DFT results

ordered TiS1.75Te0.25 (R3m, #160) was studied in PET-MAD-S 1.6 (machine-learned potential), where its enthalpy of formation equals -1.43 eV/atom.

Ti2Sn (P-62m, #189) was studied in r2SCAN meta-GGA, where its volume equals 18.6 Å^3/atom. Experiment gives Ti2Sn (P63/mmc) a volume of 17.81 Å³/atom (diffraction).

CaCuTeF (P4/nmm, #129) was studied in DFT-LDA, where its electron effective mass m* equals 0.21 m0.

GeSb2Se4 (R-3m, #166) (at 1 GPa) was studied in rVV10, where its min. optical phonon freq. at Γ (imag. as negative) equals 18.35 cm^-1.

TaRu4Al3 (P4/mmm, #123) was studied in DFT-LDA, where its D(E) averaged from about 0.2 eV below to about 0.2 eV above EF equals 0.562 states/eV per atom.

Within DFT-LDA, Sc2Pd3In2 (R-3m, #166) is found to have a D(E) averaged from about 0.2 eV below to about 0.2 eV above EF of 0.431 states/eV per atom.

Within GGA-PBEsol, GaB4P4Sb (Imm2, #44) is found to have a S-wave velocity of the polycrystalline material of 4.956 km/s and a θD from the mean sound velocity of 671.7 K.

Within r2SCAN meta-GGA, scandium dioxide (C2/m, #12) is found to have an ε(0) of 12.6.

ordered Cs0.5Na0.5C (Pmmn, #59) was studied in r2SCAN meta-GGA, where its relative permittivity εr (electronic contribution, averaged over directions) equals 2.905 and its long-wavelength index of refraction (isotropic average) equals 1.704.

BaNi2Si (R-3m, #166) was studied in HSE06 hybrid DFT, where its volume equals 19.5 Å^3/atom.

CdHgZnSe3 (Cm, #8) was studied in GGA-PBEsol, where its volume equals 26.3 Å^3/atom.

Ga2AlBSb4 (P3m1, #156) (+2% biaxial strain in the (0001) plane) was studied in HSE06 hybrid DFT, where its computed energy band gap equals 0.00 eV.

SrCaNCl (R-3m) was studied in PET-MAD-S 1.6 (machine-learned potential), where its θD from the mean sound velocity equals 390.0 K.

Within evGW0@r2SCAN, rhombohedral cadmium metastannate is found to have a computed minimum vertical band gap of 2.792 eV. As measured, it has a band gap of 3.07 eV (ilmenite).

Y2PdSi (Amm2, #38) was studied in PBEsol+DMFT, where its computed energy band gap equals 0.00 eV.

MgHfIr2 (Fm-3m, #225) was studied in r2SCAN meta-GGA, where its D(E) averaged from about 0.2 eV below to about 0.2 eV above EF equals 0.067 states/eV per atom.

Within r2SCAN meta-GGA, BaLaRuO4 (I4mm) is found to have a theoretical density of 7.192 g/cm^3, an average nearest-neighbor distance of 2.170 Å, a cell length a of 3.988 Å, a c lattice constant of 12.82 Å and an average nearest-neighbor distance at the 5-coordinate Ru site of 2.017 Å.

Within rMS-RPBEl, CoRh2Pt (I-4m2, #119) is found to have a magnetic moment of 0.64 μB/atom.

Within DD-RSH-CAM, magnesium sesquicarbide (C2/m, #12) (+3.6% uniaxial strain along [001]) is found to have a computed energy band gap of 2.28 eV.

Ca2Sb (P4/nmm) (on the lattice of Y2Sb) was studied in r2SCAN meta-GGA (remark: doubtful), where its phonon-limited basal-plane resistivity at 300 K equals 143.3 μΩ·cm, its phonon-limited electrical resistivity ρc at 300 K equals 365.4 μΩ·cm, its λe-ph equals 0.617 and its electron mean free path λ (300 K) equals 1.890 nm.

Within GGA-PBEsol, In2GaAl3As6 (P3m1, #156) is found to have a min. optical phonon freq. at Γ (imag. as negative) of 32.26 cm^-1, a lattice thermal conductivity (κxx + κyy + κzz)/3 at 300 K of 15.17 W m⁻¹ K⁻¹, a κL (⊥ c, 300 K) of 18.80 W m⁻¹ K⁻¹ and an average lattice thermal conductivity of the isotopically pure crystal at 300 K of 15.20 W m⁻¹ K⁻¹.

Within PET-MAD-S 1.6 (machine-learned potential), LiInSSe (I2_12_12_1, #24) (+1.5% uniaxial strain along [100]) is found to have a strain energy per atom of 0.482 meV per atom and a uniaxial stress (+ tensile, − compressive) of 0.419 GPa.

Cu2GaBiO6 (R3) was studied in r2SCAN meta-GGA, where its theoretical density equals 7.703 g/cm^3, its average nearest-neighbor distance equals 1.992 Å, its cell length a equals 5.204 Å, its c lattice constant equals 13.84 Å and its average nearest-neighbor distance at the 6-coordinate Cu site equals 2.010 Å.

Tl2HSBr (P2_1/m, #11) (-2% uniaxial strain along [100]) was studied in HSE06 hybrid DFT, where its computed minimum vertical band gap equals 2.487 eV.